First-principles data

InLaS2 (P63/mmc, hexagonal)
functional: r²SCAN
formation energy per atom: -1.6 eV/atom

disodium peroxide (NaO) (P63/mmc, hexagonal)
functional: SevenNet-0 (machine-learned potential)
average volume per atom: 13 Å³/atom
observed: NaO (P-62m): volume 12.48 Å³/atom (diffraction)

MoMg3P4 (Pmn21, orthorhombic)
functional: PBEsol
bulk elastic modulus: 57 GPa

Ga3AlN3Sb (R3m)
functional: PBEsol
bulk elastic modulus: 121 GPa

PtMoHf2 (Fm-3m, cubic)
functional: PBEsol+DMFT
largest long-lived d-shell local moment in the paramagnetic state: 0.057 μB
largest equal-time local magnetic moment of any d shell: 1.641 μB
quasiparticle mass enhancement: 1.021

Na2AsInTe4 (P2/m)
functional: MACE-MPA-0 (machine-learned potential)
bulk elastic modulus: 27 GPa

CoNbSi (F-43m, cubic), under uniaxial strain of +1.5% in the [111] direction
functional: r²SCAN
calculated E_gap: 1.1 eV

C3GeSi10 (R3m, rhombohedral)
functional: MACE-MPA-0 (machine-learned potential)
bulk elastic modulus: 85 GPa

ε-Ti2N (P42/mnm), +1.5% uniaxial strain along [110]
functional: WC
density of states within about 0.2 eV of the Fermi energy: 0.497 states/eV per atom

Sb2S2Te (R-3m), +1.5% biaxial strain in the (0001) plane
functional: rev-vdW-DF2
average volume per atom: 27 Å³/atom

zinc telluride (ZnTe) (P-3m1, trigonal)
functional: PBE0
calculated E_gap: 2.3 eV
observed: ZnTe (F-43m): band gap 2.3 eV (bulk)

Zr3HfCN2 (Imm2, orthorhombic), at the lattice parameters of HfNb3CN2
functional: PBEsol
electron-phonon resistivity at 300 K: 35 μΩ-cm

rock-salt YN (Fm-3m)
functional: HSE06
calculated E_gap: 1.1 eV
observed: band gap 1.5 eV

MgVO2 (C2/m), +2% uniaxial strain along [100]
functional: PBEsol+U
largest atomic spin magnetic moment: 2.627 μB

BiCaSe3 (C2/m, monoclinic)
functional: HSE06
calculated E_gap: 1.7 eV

Ir5Ta (C2/m, monoclinic)
functional: PBEsol
remark: without LO-TO splitting
maximum zone-center phonon frequency (no LO-TO splitting): 179 cm^-1